Calculated properties

chalcopyrite ZnGeAs2 (I-42d); r2SCAN with spin-orbit coupling; energy gap from the r2SCAN meta-GGA with spin-orbit interaction: 0.61 eV [experiment: band gap = 1.15 eV]